B2SiTi3 (P63/mmc, No. 194) by GGA-PBEsol => mean atomic volume 12.8 Å³/atom
Co3FeNi3Pt (P-4m2, No. 115) by vdW-DF-cx => mean atomic volume 11.2 Å³/atom
ordered CdTe0.75Se0.25 (P-43m, No. 215) by Stillinger-Weber (force field) => mean atomic volume 32.3 Å³/atom
Al3P2As (P3m1) by GGA-PBE => mean atomic volume 21.8 Å³/atom
Ge (Ia-3) by PET-MAD-S 1.6 (machine-learned potential) => mean atomic volume 21.2 Å³/atom; vs experiment: Ge (Fd-3m): volume 22.64 Å³/atom (298 K, diffraction)
cubic perovskite O3PbSn by CHGNet 0.3.0 (machine-learned potential) => mean atomic volume 14.1 Å³/atom; vs experiment: O3PbSn (Fd-3m): volume 15.39 Å³/atom (diffraction)
Ni (I4/mmm, No. 139) by DFT-LDA => mean atomic volume 9.9 Å³/atom; vs experiment: Ni (Fm-3m): volume 10.94 Å³/atom (293 K, diffraction)
zinc-blende ZnS (F-43m) by r²SCAN => mean atomic volume 19.6 Å³/atom; vs experiment: volume 19.78 Å³/atom (diffraction)
S8W3Zr (Pmm2, No. 25) by GFN1-xTB (tight binding) (remark: doubtful: it relaxed to a cell whose proportions differ from the given one's by over 8%) => mean atomic volume 18.0 Å³/atom
α-CsI3Pb by r²SCAN => mean atomic volume 51.2 Å³/atom; vs experiment: CsI3Pb (Pnma): volume 47.46 Å³/atom (295 K, diffraction)
C2GePb3 (P3m1, No. 156) by GGA-PBEsol => mean atomic volume 22.0 Å³/atom
As2OSr4 (I4/mmm, No. 139) by SevenNet-l3i5+D3(BJ) (machine-learned potential) => mean atomic volume 27.0 Å³/atom
ordered GeSe0.25Te0.75 (C2/m, No. 12), at 8 GPa by r²SCAN => mean atomic volume 22.7 Å³/atom
ordered W0.8Mo0.2C (Cm, No. 8), -2% uniaxial strain along [010] by MACE-MPA-0 (machine-learned potential) => mean atomic volume 10.1 Å³/atom
C2SiZr (P3m1, No. 156) by GGA-PBEsol => mean atomic volume 13.1 Å³/atom
rock-salt MgS by AM05 => mean atomic volume 17.4 Å³/atom; vs experiment: volume 17.61 Å³/atom (diffraction)